Computed values

AuGaY (No. 194) by r²SCAN => volume 20.8 Å3/atom
CsCu3Cd2S4 (I-4m2) by HSE => volume 22.0 Å3/atom
Mo₂NbSb₄Ti₂ (No. 8), without spin polarization by r²SCAN => volume 20.6 Å3/atom
PVZr (No. 62) by GGA-PBEsol => volume 14.9 Å3/atom; vs measured: volume = 15.39 Å³/atom (diffraction)
Mg₂Sb₂Yb (No. 164) by GGA-PBE => volume 28.3 Å3/atom; vs measured: volume = 28.24 Å³/atom (diffraction)
Co₂CrLiO₄ (No. 12) by r²SCAN+U => volume 9.2 Å3/atom
Li₂MgO₂ (No. 164) by r²SCAN => volume 8.4 Å3/atom
LaLiS₄Si (No. 40) by GGA-PBE => volume 22.2 Å3/atom
HgMoO₄ (No. 15) by r²SCAN => volume 13.8 Å3/atom; vs measured: volume = 13.58 Å³/atom (diffraction)
AsGeTe (No. 166) by r²SCANh => volume 26.4 Å3/atom
CuMnO₄ (No. 15) by r²SCAN => volume 14.1 Å3/atom
SrCaF4 (P21/m) by r²SCAN => volume 13.5 Å3/atom
BeCaGePt₃ (No. 187) by r²SCAN => volume 16.6 Å3/atom
Cd₂H₄MgO₅ (No. 164) by r²SCAN+D3 => volume 9.6 Å3/atom
LiY2CuSe4 (R3m) by r²SCAN => volume 23.2 Å3/atom
H₂O₃Si₂ (No. 148) by r²SCAN+rVV10 => volume 12.1 Å3/atom; vs measured: volume = 12.80 Å³/atom (29 K, diffraction)
CsORb (No. 216) by r²SCAN => volume 33.6 Å3/atom
Co₇Hf₂ (No. 69) by r²SCAN => volume 12.8 Å3/atom
B₂ClH₅ (No. 11) by r²SCAN+rVV10 => volume 11.5 Å3/atom
H₂Sc (No. 62) by GGA-PBE => volume 8.8 Å3/atom; vs measured: H2Sc (Fm-3m): volume = 9.12 Å³/atom (diffraction)
F₅NaO₂V₂ (No. 139) by r²SCAN+rVV10 => volume 11.5 Å3/atom
ScMgAl (P-62m) by r²SCAN => volume 21.1 Å3/atom
Li₃O₅SrTa (No. 2) by r²SCAN => volume 12.2 Å3/atom
CdCsN₃O₆ (No. 146) by HSE => volume 15.2 Å3/atom; vs measured: volume = 14.77 Å³/atom (diffraction)